Calculated properties

formula, symmetry, system, measured, theory, remark, result
Ra2ZrTiO6, "Fm-3m, no. 225", -, -, PET-MAD-S 1.6 (machine-learned potential), -, bulk elastic modulus 144 GPa
VCrC, "P3m1, no. 156", -, -, MACE-MPA-0 (machine-learned potential), -, Hill-averaged shear modulus G_H 112.3 GPa; modulus of elasticity (Hill average) 296.5 GPa; C11 429.4 GPa; C12 148.3 GPa; C13 197.6 GPa; C33 551.4 GPa
Hf2Rh, "P-3m1, no. 164", -, -, DFT-PBEsol, -, lowest optical phonon frequency at Γ (imaginary shown as negative) 93.64 cm⁻¹
InGa5P5Sb, "P3m1, no. 156", +2.4% (0001) biaxial strain, -, SevenNet-0 (machine-learned potential), -, average volume per atom 23.7 Å³ per atom
Fe6CoNi3, "Amm2, no. 38", -, -, DFT (LDA), -, calculated energy band gap 0.00 eV
antifluorite dimagnesium carbide, -, +0.75% (110) biaxial strain, -, DFT-r2SCAN, without LO-TO splitting, top zone-centre optical mode 416 cm⁻¹
Na2InGaSe4, "I-4, no. 82", under 0.5 GPa, -, DFT-r2SCAN, -, lowest optical phonon frequency at Γ (imaginary shown as negative) 54.04 cm⁻¹
Li2BaSrSb2, "P-3m1, no. 164", -, -, DFT-HSE06, -, ΔH_f -1.10 eV/atom
SnPbS2, "R-3m, no. 166", -, -, DFT-PBEsol, -, ΔH_f -0.51 eV/atom
K2SiP2, Ibam, -, "a = 6.867 Å (quoted from Eisenmann and Somer, on the paper's own axes)", DFT-r2SCAN, -, unit-cell parameter a 6.869 angstrom; unit-cell parameter b 12.98 angstrom; c-axis length 6.095 angstrom; ρ_calc 2.057 g/cm³; avg. NN distance r_NN 2.697 angstrom
ScGaAl2N4, "Pm, no. 6", -, -, mBEEF, -, ΔH_f -1.36 eV/atom
MoCo, "P4/mmm, no. 123", +1% (001) biaxial strain, -, DFT-r2SCAN, without LO-TO splitting, top zone-centre optical mode 234 cm⁻¹
cesium tetrafluoroaluminate, "P4/mmm, no. 123", -, -, r2SCAN+SOC, -, calculated energy band gap 8.16 eV
B3Al2P4As, "R3m, no. 160", -, -, vdW-DF3-opt1, doubtful: it includes the strain energy of another functional's geometry, ΔH_f -0.18 eV/atom
Ca2La4Sn2ON, "I4/mmm, no. 139", -, -, DFT-PBEsol, -, ΔH_f -1.33 eV/atom
Cs2AgBr, "R3m, no. 160", fixed Cs2AgCl cell, -, DFT-HSE06, -, calculated smallest valence-to-conduction band gap at the same k-point 2.281 eV